Compound & Space group & Case & observed & Method & Remark & Result \\
\hline
CdZn4S4Se & R3m & - & - & Stillinger-Weber (force field) & - & cell volume per atom 21.2 A^3/atom \\
Zn₅OSe₄ & No. 119 & - & - & DFT-LDA & - & average electron effective mass 0.08 m_e \\
AgHg₂BSe₄ & No. 31 & - & - & GGA-PBEsol & - & formation enthalpy -0.14 eV per atom \\
AlBP₂ & No. 156 & at 1.5 GPa & - & DFT-LDA & - & cell volume per atom 15.3 A^3/atom \\
CaHfNb₂B₈ & No. 71 & - & - & HSEsol & - & calculated electronic band gap 0.00 eV \\
WIr₂Ga & No. 123 & - & - & HSE & - & calculated electronic band gap 0.00 eV \\
LiRh₂Ge & No. 225 & - & - & r2SCAN-L & - & cell volume per atom 12.8 A^3/atom \\
HgMg₃S₄ & No. 160 & - & - & r2SCAN+SOC & - & formation enthalpy -1.31 eV per atom \\
Ru₂AlSi & No. 225 & +1% uniaxial strain along [110] & - & PET-OMat-S (machine-learned potential) & - & cell volume per atom 13.0 A^3/atom \\
AgInI₄ & No. 82 & at 3 GPa & - & r2SCAN+D3(BJ)+SOC & - & cell volume per atom 34.7 A^3/atom \\
IrGa & No. 194 & - & IrGa (Pm-3m): volume 13.55 Å³/atom (diffraction) & LAK & - & cell volume per atom 16.5 A^3/atom \\
CaSbO₂Cl & No. 11 & - & - & GGA-PBEsol & without LO-TO splitting & highest-frequency Γ mode without LO–TO splitting 629 cm-1 \\
Cs₃TaS₂Se₂ & No. 42 & - & - & r²SCAN & - & lowest zone-center optical phonon frequency (negative if imaginary) 34.75 cm-1 \\
Ru2Ni2Co & Immm & - & - & GGA-PBEsol & - & lowest zone-center optical phonon frequency (negative if imaginary) 121.9 cm-1 \\
Ba₃CaTe₄ & No. 65 & -2% biaxial strain in the (001) plane & - & GGA-PBEsol & - & lowest zone-center optical phonon frequency (negative if imaginary) 37.35 cm-1 \\
Ba₄SbBiO & No. 107 & - & - & GGA-PBEsol & - & hole effective mass (harmonic mean over directions) 0.192 m_e; modulus of rigidity (Hill average) 19.17 GPa; Hill Young's modulus EH 48.43 GPa; elastic constant C11 64.23 GPa; elastic constant C12 22.87 GPa \\
MoCu₃ & No. 47 & - & - & SG4 & - & average electron speed at the Fermi level 3.759 10⁵ m/s \\
LaTiAu₂Zn & No. 119 & - & - & GGA-PBEsol & - & elastic constant C33 148.1 GPa; elastic constant C44 34.32 GPa; polycrystalline Poisson's ratio ν (Hill average) 0.398 \\
HfNbV₂C₄ & No. 65 & - & - & GGA-PBEsol & - & bulk modulus 292 GPa \\
In₂Ga₂AsBi₃ & No. 25 & on the lattice of In2Ga2AsSb3 & - & GGA-PBEsol & - & density of electronic states g(E) within roughly 0.2 eV on either side of the Fermi level 0.095 states/eV per atom \\
ZnSc2SSe3 & P1 & - & - & HSE & - & ρ 3.636 g/cm^3; average distance from each atom to its closest neighbor 2.444 Å; a-axis lattice constant 5.682 Å; cell length b 5.783 Å; unit cell dimension c 7.136 Å; average nearest-neighbor distance around Sc (CN = 4) 2.541 Å \\
CrB-type NbB & Cmcm & -1.6% biaxial strain in the (001) plane & - & GGA-PBEsol & - & density of electronic states g(E) within roughly 0.2 eV on either side of the Fermi level 0.226 states/eV per atom; average electron speed at the Fermi level 6.088 10⁵ m/s; strain-induced change in total energy 11.20 meV per atom; mean in-plane stress σ∥ (positive = tensile) -10.30 GPa \\
ZrIn2Ga & P4/mmm & - & - & DFT-LDA & - & density of electronic states g(E) within roughly 0.2 eV on either side of the Fermi level 0.403 states/eV per atom; average electron speed at the Fermi level 6.471 10⁵ m/s \\
SrCu₂O₂ & No. 141 & -1% uniaxial strain along [001] & - & r2SCAN+D4 & without LO-TO splitting & highest-frequency Γ mode without LO–TO splitting 623 cm-1 \\